Computed values

[HSE06] BaHfS3 [C2/m]: calculated smallest valence-to-conduction band separation at the same k-point = 1.14 eV, calculated band gap with SOC = 1.07 eV, calculated lowest direct energy gap with spin–orbit effects = 1.07 eV
[HSE06] Ba₂Sr₄N₃I₃ [P-3m1, trigonal]: calculated smallest valence-to-conduction band separation at the same k-point = 1.94 eV, calculated band gap with SOC = 1.94 eV, calculated lowest direct energy gap with spin–orbit effects = 1.94 eV
[HSE06] C8H7CuF3N4O4S [Cc]: calculated smallest valence-to-conduction band separation at the same k-point = 4.45 eV
[HSE06] SmMo₂O₇F [P2/c, monoclinic] (remark: 4f levels left out): calculated smallest valence-to-conduction band separation at the same k-point = 4.64 eV
[HSE06] InO(OH) (indium oxide hydroxide) [Pmn2₁, orthorhombic]: calculated smallest valence-to-conduction band separation at the same k-point = 3.53 eV, calculated band gap with SOC = 3.53 eV; vs experiment: optical gap = 3.7 eV (at an unstated temperature, by diffuse reflectance, on a powder)
[r2SCAN+rVV10] SiS₂ (silicon(IV) sulfide) [P2₁/c, monoclinic]: calculated smallest valence-to-conduction band separation at the same k-point = 3.44 eV
[HSE06] CaSO₄ (calcium sulphate) [Pmn2₁, orthorhombic]: calculated smallest valence-to-conduction band separation at the same k-point = 8.33 eV, calculated band gap with SOC = 7.90 eV
[r2SCAN] TbBi2O4I [P4/mmm] (remark: 4f levels left out): calculated smallest valence-to-conduction band separation at the same k-point = 2.21 eV
[HSE06] K₂PdF₄ (potassium tetrafluoropalladate(II)) [C2/m, monoclinic]: calculated smallest valence-to-conduction band separation at the same k-point = 4.44 eV, calculated band gap with SOC = 4.28 eV, calculated lowest direct energy gap with spin–orbit effects = 4.36 eV
[r2SCAN] KMgAlH6 [P312]: calculated smallest valence-to-conduction band separation at the same k-point = 3.58 eV
[HSE06] cesium praseodymium samarium selenide (Cs₃PrSm₂Se₆) [C2/m, monoclinic] (remark: 4f levels left out): calculated smallest valence-to-conduction band separation at the same k-point = 2.95 eV
[HSE06] rubidium lithium niobium oxide (RbLi₄NbO₅) [P-1, triclinic]: calculated smallest valence-to-conduction band separation at the same k-point = 5.62 eV, calculated band gap with SOC = 5.56 eV
[HSE06] (NH₄)₂PO₃F [Pna2₁, orthorhombic]: calculated smallest valence-to-conduction band separation at the same k-point = 6.65 eV, calculated band gap with SOC = 6.65 eV
[HSE06] bismuth copper platinum selenide (BiCuPtSe₃) [P2₁2₁2₁, orthorhombic]: calculated smallest valence-to-conduction band separation at the same k-point = 1.02 eV, calculated band gap with SOC = 0.70 eV, calculated lowest direct energy gap with spin–orbit effects = 0.74 eV
[HSE06] mercury cadmium chloride (Hg₃CdCl₈) [R-3m, rhombohedral]: calculated smallest valence-to-conduction band separation at the same k-point = 3.41 eV, calculated band gap with SOC = 3.38 eV, calculated lowest direct energy gap with spin–orbit effects = 3.38 eV
[r2SCAN] potassium ruthenium oxide (K₃RuO₅) [P3₁21, trigonal]: calculated smallest valence-to-conduction band separation at the same k-point = 0.43 eV
[GW (G0W0@r2SCAN)] MoSeS (molybdenum sulfoselenide) [P-3m1, trigonal]: calculated smallest valence-to-conduction band separation at the same k-point = 1.87 eV, renormalisation factor Z at the valence-band maximum = 0.74, quasiparticle renormalization factor Z at the CBM = 0.76, calculated band gap with SOC = 1.18 eV, calculated lowest direct energy gap with spin–orbit effects = 1.82 eV; vs experiment: MoSeS (P3m1): optical gap = 1.78 eV (film, 1 layer, 0 K, photoluminescence of the neutral exciton)
[r2SCAN] lead holmium copper selenide (PbHoCuSe₃) [Pnma, orthorhombic] (remark: 4f levels left out): calculated smallest valence-to-conduction band separation at the same k-point = 1.62 eV
[HSE06] Fr₅H₃Br₂ [C2/m, monoclinic]: calculated smallest valence-to-conduction band separation at the same k-point = 3.62 eV, calculated band gap with SOC = 3.42 eV, calculated lowest direct energy gap with spin–orbit effects = 3.60 eV
[HSE06] silver copper vanadium oxide (AgCuVO₄) [I-4, tetragonal]: calculated smallest valence-to-conduction band separation at the same k-point = 2.61 eV
[HSE06] barium strontium nickel fluoride (BaSrNiF₆) [P-31c, trigonal]: calculated smallest valence-to-conduction band separation at the same k-point = 6.56 eV
[r2SCAN+rVV10] palladium gallium iodide (PdGa₂I₈) [C2/m, monoclinic]: calculated smallest valence-to-conduction band separation at the same k-point = 1.40 eV, calculated band gap with SOC = 1.14 eV
[r2SCAN+rVV10] Rb₂RuBr₄F₂ [C2/m, monoclinic]: calculated smallest valence-to-conduction band separation at the same k-point = 0.87 eV
[HSE06] CaCuV2O7 [P2/c]: calculated smallest valence-to-conduction band separation at the same k-point = 3.68 eV
[HSE06] sodium plutonium tin chloride (NaPuSnCl₆) [P-31c, trigonal]: calculated smallest valence-to-conduction band separation at the same k-point = 3.27 eV
[HSE06] lithium thallium copper selenide (LiTl₂CuSe₂) [Ibam, orthorhombic]: calculated smallest valence-to-conduction band separation at the same k-point = 1.17 eV, calculated band gap with SOC = 0.67 eV, calculated lowest direct energy gap with spin–orbit effects = 1.11 eV
[HSE06] Sr2Cu2NpSe5 [C2/m]: calculated smallest valence-to-conduction band separation at the same k-point = 1.37 eV
[HSE06] terbium dysprosium nitride (Tb₃DyN₄) [Pm-3m, cubic] (remark: 4f levels left out): calculated smallest valence-to-conduction band separation at the same k-point = 0.81 eV
[HSE06] thallium yttrium indium oxide (TlYIn₂O₆) [R3, rhombohedral]: calculated smallest valence-to-conduction band separation at the same k-point = 2.79 eV, calculated band gap with SOC = 2.59 eV, calculated lowest direct energy gap with spin–orbit effects = 2.80 eV
[HSE06] Cs₇SbH₂Br₂ [Imm2, orthorhombic]: calculated smallest valence-to-conduction band separation at the same k-point = 1.57 eV, calculated band gap with SOC = 1.30 eV, calculated lowest direct energy gap with spin–orbit effects = 1.45 eV
[HSE06] RbGdTeS [R3m, rhombohedral]: calculated smallest valence-to-conduction band separation at the same k-point = 2.03 eV, calculated band gap with SOC = 1.81 eV
[HSE06] chromium oxide (Cr₆O₁₁) [P-1, triclinic]: calculated smallest valence-to-conduction band separation at the same k-point = 0.21 eV